{"compound": "GeS2", "space_group": "P42/nmc", "method": "rev-vdW-DF2", "volume [Å³ per atom]": 22.3, "experiment": "GeS2 (I-42d): volume = 22.88 Å³/atom (diffraction)"}
{"compound": "Heusler Ni₂TiGa (110) surface", "space_group": "Fm3̄m", "system": "no spin", "method": "r2SCAN", "work function [eV]": 4.35}
{"compound": "TiNiSb", "space_group": "F-43m", "system": "(110) surface", "method": "r2SCAN", "work function [eV]": 4.33}
{"compound": "silver zinc gallium sulfide AgZnGaS₃", "space_group": "Cm", "system": "(010) surface", "method": "band alignment in G0W0 (on r²SCAN's bands)", "ionisation energy by G0W0 at the most stable face [eV]": 6.54, "electron affinity by G0W0 [eV]": 4.39}
{"compound": "magnesium mercury cadmium sulfide MgHgCd₂S₄", "space_group": "I4̄2m", "method": "HSEsol", "theoretical band gap [eV]": 2.12}
{"compound": "LiBaGa₂AlN₄", "space_group": "I4/m", "method": "TASK", "theoretical excess of the least direct gap over the band gap in TASK [eV]": 0.00}
{"compound": "LiInHfTeSe6", "space_group": "C2", "method": "r²SCAN+rVV10", "theoretical least direct gap [eV]": 1.36}
{"compound": "NaPaO3", "space_group": "R3c", "method": "r2SCAN", "shear modulus [GPa]": 55, "Young's modulus [GPa]": 139}
{"compound": "yttrium iron boride YFe₄B", "space_group": "P6/mmm", "method": "r2SCAN", "formation energy [eV per atom]": -0.16}
{"compound": "IrCd₄ intermetallic", "space_group": "Im3̄m", "system": "(100) surface", "method": "r2SCAN", "surface energy [J/m²]": 0.94}
{"compound": "BiCuCl₂F₂", "space_group": "C2/c", "method": "r2SCAN", "volume [Å³ per atom]": 20.7}
{"compound": "CuZnTi4N3", "space_group": "Cm", "system": "(001) surface", "method": "r2SCAN", "surface energy [J/m²]": 1.20}